{"compound": "Na6O8S3", "space_group": "Fm-3m", "method": "r2SCAN+rVV10", "magnetic moment [μB per atom]": 0.00}
{"compound": "HfScTi", "space_group": "P63/mmc", "method": "PBEsol", "density [g/cm³]": 7.52, "states at Fermi level [per eV per atom]": 1.11}
{"compound": "AuRbTe3Zr", "space_group": "P21/m", "method": "HSE06", "calculated band gap [eV]": 0.48}
{"compound": "Ti3N4", "space_group": "P63/m", "method": "PBE", "magnetic moment [μB per atom]": 0.00}
{"compound": "CrB-type nickel monoboride", "system": "spin-paired calculation", "observed": "NiB (Cmcm): volume = 8.02 Å³/atom (diffraction)", "method": "r2SCAN", "volume [Å³ per atom]": 7.9}
{"compound": "ScAl(OH)6", "space_group": "R-3", "method": "an optimally tuned hybrid (PBE-based)", "calculated excess of the least direct gap over the band gap, by the optimally tuned hybrid [eV]": 0.20, "tuned share of exact exchange at short range [%]": 35.6, "spread of the Wannier function that it's tuned on [Å²]": 1.87}
{"compound": "silver arsenate", "space_group": "P-43n", "system": "temperature: 300, bands: hse06, doping: 20", "method": "Boltzmann transport with scattering in proportion to the density of states (r2SCAN's bands fitted to HSE06's, with spin-orbit coupling)", "Seebeck coefficient with 10²⁰ electrons per cm³ at 300 K, with scattering in proportion to the density of states [μV/K]": -28, "Seebeck coefficient with 10²⁰ holes per cm³ at 300 K, with scattering in proportion to the density of states [μV/K]": 213}
{"compound": "Cs2HfP2", "space_group": "Ibam", "method": "HSE06", "calculated band gap [eV]": 1.35}
{"compound": "Ru3ScSn2", "space_group": "P-3m1", "method": "r2SCAN", "volume [Å³ per atom]": 16.2}
{"compound": "V3F10", "space_group": "C2/m", "method": "r2SCAN+U", "magnetic moment [μB per atom]": 0.38}
{"compound": "Al3F13K2Tl2", "space_group": "P-1", "method": "r2SCAN+rVV10", "volume [Å³ per atom]": 15.1}
{"compound": "Ba3Mn2O6Zn", "space_group": "C2", "method": "HSE06", "largest atomic moment [μB]": 3.86, "magnetisation [T]": 0.00, "lead of parallel spins over the best other order [meV per magnetic atom]": -49}
{"compound": "As3KMo3", "space_group": "P63/m", "method": "r2SCAN+rVV10", "formation energy [eV per atom]": -0.23}
{"compound": "Pt3WZn", "space_group": "Imm2", "system": "spin-paired calculation", "method": "r2SCAN", "volume [Å³ per atom]": 15.0}
{"compound": "LiO8V4", "space_group": "P1", "method": "r2SCAN+U", "density [g/cm³]": 4.58, "energy above competing phases [meV/atom]": 86}
{"compound": "potassium hexafluoroiodate", "space_group": "Pmn21", "method": "r2SCAN", "density [g/cm³]": 3.09, "cohesive energy [eV/atom]": 2.97}